First-principles data

trigonal AlIn2P3 (P3m1) | PBE | theoretical minimum vertical band gap: 1.005 eV
GaSe, sheet, on the lattice of GaTe | HSE06+D3(BJ) | theoretical minimum vertical band gap: 1.306 eV
HfSSe, 2D sheet | WC | theoretical minimum vertical band gap: 1.527 eV
ordered MoTe1.5S0.5, 2D sheet | PBE | theoretical minimum vertical band gap: 1.216 eV
trigonal SnScGeSbSe5 (P3m1), -1% equibiaxial strain in (0001) | rVV10 | theoretical minimum vertical band gap: 0.736 eV
cubic SnO2 (tin dioxide) (Fd-3m) | HSEsol | theoretical minimum vertical band gap: 3.383 eV [experimental value: SnO2 (rutile, P42/mnm): band gap 3.7 eV (0 K)]
monoclinic Hg3K2Ge2Se8 (C2) | r²SCAN+D3(BJ) | theoretical minimum vertical band gap: 1.690 eV
trigonal SnSi5C6 (P3m1), uniaxial strain ∥ [0001]: +0.8% | PBE | theoretical minimum vertical band gap: 2.361 eV
wurtzite gallium antimonide | LDA (remark: doubtful: the gap is so narrow that the bands may be crossed or inverted) | theoretical minimum vertical band gap: 0.113 eV [experimental value: GaSb (P63mc): band gap 0.84 eV (nanostructure, monochromated valence EELS onset)]
monoclinic In3AlSc2N6 (C2/m), [100], [010] shear strain component = +3.38% | HSE06 | theoretical minimum vertical band gap: 3.374 eV
cubic CaTiO3 (Pm-3m) | PBE | theoretical minimum vertical band gap: 2.384 eV [experimental value: CaTiO3 (orthorhombic perovskite, Pnma): smallest direct gap 3.5 eV (Gamma-Gamma, approximate)]
β-Hg3K2Ge2S8, uniaxial strain ∥ [100]: -1.5% | PBEsol | theoretical minimum vertical band gap: 1.987 eV
CuAu-ordered GaP0.5As0.5 | GW (G0W0@PBE) | theoretical minimum vertical band gap: 1.728 eV [experimental value: GaP0.5As0.5 (alloy, F-43m): smallest direct gap 2.04 eV (polycrystal, 1e+17 carriers per cm³, 300 K, electroreflectance)]
LaYNb2O8 (C2), +4.5% biaxial strain in the (010) plane | HSE06@PBE | theoretical minimum vertical band gap: 5.526 eV
trigonal SnZrSSe3 (P3m1), -1.2% equibiaxial strain in (0001) | rev-vdW-DF2 | theoretical minimum vertical band gap: 0.775 eV
orthorhombic ordered PbS0.25Se0.75 (Pmm2) | PBE0@PBE | theoretical minimum vertical band gap: 1.870 eV